Simulation summary

| Compound | Symmetry | Case | Functional | Remark | Result | experiment |
|---|---|---|---|---|---|---|
| TaNbW2O8 | Cmm2 | -2% biaxial strain in the (010) plane | DFT-PBEsol | - | cell volume per atom 11.0 Å^3/atom | - |
| monoclinic Ta$_7$NbC$_8$ | C2/m, #12 | - | PET-OMat-S (machine-learned potential) | - | K$_0$ 315 GPa | - |
| cadmium dolomite (MgCdC$_2$O$_6$) | - | +3.6% shear deformation between [1$\bar{1}$00] and [0001] | DFT-PBE | - | average nearest-neighbor distance 1.478 Å; minimum first-shell distance around O 1.296 Å; longest center-to-vertex distance in the O coordination polyhedron 1.300 Å | - |
| pyrite-type PtAs$_2$ | - | - | PET-MAD-S 1.6 (machine-learned potential) | - | ΔE$_f$ -0.59 eV atom⁻¹ | formation enthalpy = -176 kJ/mol, or -0.607 eV per atom (give or take 0.051, at 298 K, from decomposition pressures by torsion effusion) |
| monoclinic W$_2$Se$_3$S | Pm, #6 | - | GW (G₀W₀@PBE) | - | calculated E$_g$ 1.41 eV | - |
| orthorhombic Pd$_3$Ag$_3$Sn$_2$ | Pmm2, #25 | (001) biaxial strain, ε = +1% | DFT-PBE | doubtful | elastic strain energy 1.235 meV/atom | - |
| orthorhombic Ti$_4$CrN$_5$ | Immm, #71 | - | rSCAN | - | net spin moment 0.23 μB per atom | - |
| monoclinic Ni$_2$PAsSe$_6$ | Cm, #8 | (001) biaxial strain, ε = -1.2% | rev-vdW-DF2 | - | cell volume per atom 20.6 Å^3/atom | - |